Formula, Space group, observed, Theory, Calculated band gap [eV]
BaSeO4, I41/a, -, hybrid DFT (HSE06), 5.98
ilmenite CdTiO3, "R-3, no. 148", "CdTiO3 (R-3): band gap = 4.0 eV (film, 151.04 nm, UV-Vis transmission)", hybrid DFT (HSE06), 4.69
Rb24La7NbSb16O48, "Cm, no. 8", -, hybrid DFT (HSE06), 1.41
YAg3P2S8, "C2/c, no. 15", -, DD-r2SCANH with spin-orbit coupling, 3.38